When Ra₂LaSbO₆ (R3̄, no. 148) is calculated with B1WC, the calculated minimum direct energy gap is 5.343 eV.
We ran DFT-HSE06 on orthorhombic MgSiN₂ (+1.6% isotropic strain within the (001) plane) and found that its calculated minimum direct energy gap is 5.703 eV. When MgSiN2 (Pna21) is measured, the smallest direct gap is 6.35 eV (film, optical transmittance).
We ran DFT-HSE06 on ordered In₀.₅Al₀.₅As₀.₅P₀.₅ (P4̄m2, no. 115) and found that its calculated minimum direct energy gap is 1.776 eV.
We ran DFT-HSE06 on ordered Mg₀.₂Cd₀.₄Zn₀.₄S (Imm2, no. 44) (+1% isotropic strain within the (001) plane) and found that its calculated minimum direct energy gap is 2.759 eV, its E_strain is 0.920 meV atom⁻¹ and its average in-plane stress (tensile positive) is 0.645 GPa.
We ran LC-ωPBE+SOC on RbMg₄Sb₃ (P4/mmm, no. 123) (2 GPa) and found that its calculated minimum direct energy gap is 5.089 eV.
When Rb₂YScS₄ (P3̄m1, no. 164) (in the Cs₂YScS₄ lattice) is calculated with HSE03, the calculated minimum direct energy gap is 3.345 eV.
We ran MN15 on AcZn₂VN₄ (I4̄2m, no. 121) and found that its calculated minimum direct energy gap is 4.445 eV.
When W₂CrSe₄Te₂ (P3m1, no. 156) is calculated with DFT (LDA) (remark: not the ground state; doubtful), the calculated minimum direct energy gap is 0.672 eV.
We ran DFT-HSE06 on PbSnTe2 (R3m) and found that its calculated minimum direct energy gap is 1.369 eV.
We ran PBEsol+D3 on K2NiF4-type Ca2SiO4 (I4/mmm) and found that its calculated minimum direct energy gap is 5.120 eV.
We ran sX-LDA on ordered Sn₀.₅Ge₀.₅S₂ (I4̄, no. 82) (+1.5% isotropic strain within the (100) plane) and found that its calculated minimum direct energy gap is 2.763 eV, its E_strain is 4.682 meV atom⁻¹ and its average in-plane stress (tensile positive) is 0.899 GPa.
When CdSbP (C2) (+1% uniaxial strain along [100]) is calculated with LMBJ, the calculated minimum direct energy gap is 1.352 eV.
When Cd4ZnTe5 (I-4m2) is calculated with B1WC, the calculated minimum direct energy gap is 1.471 eV. As measured, Cd4ZnTe5 (alloy, F-43m) has a band gap of 1.57 eV (300 K, optical transmission cut-on).
We ran HISS on AlGe₂Sb (I4̄2d, no. 122) (+1.6% isotropic strain within the (001) plane) and found that its calculated minimum direct energy gap is 0.936 eV, its E_strain is 4.631 meV atom⁻¹ and its average in-plane stress (tensile positive) is 1.746 GPa.
When Sn₂HfSiO₆ (R3, no. 146) (-3% isotropic strain within the (0001) plane) is calculated with DFT-HSE06, the calculated minimum direct energy gap is 4.145 eV.
When ordered Cd₀.₅Zn₀.₅Se₀.₅Te₀.₅ (R3m, no. 160) (-0.8% isotropic strain within the (101̄0) plane) is calculated with DD-RSH-CAM, the calculated minimum direct energy gap is 1.776 eV.
We ran HISS on ordered Hg₀.₇₅Zn₀.₂₅Se₀.₂₅Te₀.₇₅ (Pmm2, no. 25) (+2.4% isotropic strain within the (001) plane) and found that its calculated minimum direct energy gap is 0.570 eV, its E_strain is 6.635 meV atom⁻¹ and its average in-plane stress (tensile positive) is 1.351 GPa.
We ran DFT-HSE06 on ordered Mg₀.₅Zn₀.₅O (P4/nmm, no. 129) (-1.5% [100] uniaxial strain) and found that its calculated minimum direct energy gap is 4.715 eV. Experimentally, Mg0.5Zn0.5O (alloy, P63mc) has a band gap of 4.5 eV (film).
When CaAg2TiS4 (I-4) is calculated with DFT-r2SCAN, the calculated minimum direct energy gap is 2.022 eV.
We ran DFT-HSE06 on LiTlCl₂ (Cmcm, no. 63) (+1.5% isotropic strain within the (010) plane) and found that its calculated minimum direct energy gap is 4.732 eV.
When ordered PbSe₀.₈Te₀.₂ (C2/m, no. 12) is calculated with DFT-PBEsol, the calculated minimum direct energy gap is 0.282 eV.
We ran CAM-B3LYP on α-SnS (Pnma) and found that its calculated minimum direct energy gap is 4.325 eV. When SnS (Pnma) is measured, the smallest direct gap is 1.3 eV (orthorhombic, bulk).
When Ba₂AlTaO₆ (Fm3̄m, no. 225) (in the Sr₂AlTaO₆ lattice) is calculated with mTASK, the calculated minimum direct energy gap is 4.951 eV.
When CsAgSe (P4/nmm, no. 129) is calculated with r2SCANh, the calculated minimum direct energy gap is 1.776 eV.